First-principles data

When cubic titanium orthosilicate (F$\bar{4}$3m, cubic) is calculated with WC, the electron band mass is 3.66 m0.
We ran GFN1-xTB (tight binding) on monoclinic Ga$_{3}$AlP$_{3}$As (Cm, monoclinic) ((001) plane strained biaxially by -1.5%) and found that its strain energy per atom is 3.736 meV atom⁻¹ and its average in-plane normal stress (+ tensile, − compressive) is -1.804 GPa.
We ran HSE06@PBE on trigonal La$_{2}$YLuO$_{6}$ (P3m1, trigonal) (P3m1-ordered, unlike-pair fraction 20%) (remark: doubtful) and found that its calculated E$_{gap}$ is 5.57 eV.
We ran PBEsol on rhombohedral CoZnTe$_{2}$ (R3m, rhombohedral) (+1.5% axial strain in the [1$\bar{1}$00] direction) and found that its volume per atom is 25.1 Å³ per atom.
We ran r2SCAN on Ga (I-43d) (+1.6% uniaxial strain along [111]) and found that its calculated E$_{gap}$ is 0.00 eV. Experimentally, unstrained Ga (Cmce) has a band gap of 0 eV (a metal, no gap).
When B11 TiAu is calculated with PBEsol, the ρ$_{calc}$ is 12.39 g/cm^3, the average nearest-neighbor distance ⟨d$_{NN}$⟩ is 2.701 Å, the cell parameter a is 3.304 Å, the unit-cell parameter c is 6.010 Å and the average Au-site bond length (9 nearest neighbors) is 2.808 Å. In the lab, it shows a = 3.335, c = 6.028 Å.
We ran PBE on L12 TiCo$_{3}$ (Pm$\bar{3}$m, cubic) (remark: doubtful) and found that its magnetic moment per atom is 0.66 Bohr magnetons per atom.
When Ge3Si3N8 (R-3m) is calculated with PBE+D3(BJ), the volume per atom is 9.2 Å³ per atom.
We ran PET-OMat-S (machine-learned potential) on Lu2Fe3Si5 (Ibam) (remark: without LO-TO splitting) and found that its highest optical phonon frequency at Γ is 430 cm^-1.
When wurtzite cadmium(II) selenide is calculated with r2SCAN, the elastic modulus C$_{33}$ is 82.36 GPa, the elastic modulus C$_{44}$ is 12.83 GPa, the melting temperature T$_{m}$ is 1387 K, the Poisson's ratio ν$_{H}$ in the Hill approximation is 0.370, the longitudinal wave velocity of the polycrystalline aggregate is 3.614 km/s and the isotropic aggregate V$_{S}$ is 1.643 km/s. When CdSe (P63mc) is measured, the C33 is 83.66 GPa (hexagonal, class 6mm), the C44 is 13.17 GPa (hexagonal, single crystal, constant electric field), the melting point is 1240 °C (wurtzite), the Poisson's ratio is 0.37, the longitudinal speed of sound is 3.57 km/s (single crystal, low temperature, resonant Brillouin scattering) and the transverse speed of sound is 1540 m/s (hexagonal, class 6mm, piezoelectrically stiffened shear mode v4D).
We ran GFN1-xTB (tight binding) on orthorhombic GaAl$_{2}$As$_{3}$ (Imm2, orthorhombic) (-1.2% axial strain in the [100] direction) and found that its strain energy per atom is 0.815 meV atom⁻¹ and its uniaxial stress (+ tensile, − compressive) is -0.982 GPa.
We ran LDA on low cristobalite (silicon(IV) oxide) (applied [001]–[100] shear of +6.75%) and found that its lowest optical phonon frequency at Γ (imaginary shown as negative) is 33.45 cm^-1, its average high-frequency dielectric constant is 2.321 and its long-wavelength refractive index n$_{∞}$ averaged over polarisation directions is 1.524. Experiment gives unstrained SiO2 (P43212) an electronic permittivity of 2.202 (along c). Experiment gives unstrained SiO2 (low (α) cristobalite, P41212) a refractive index of 1.48 (at 589 nm, mean index).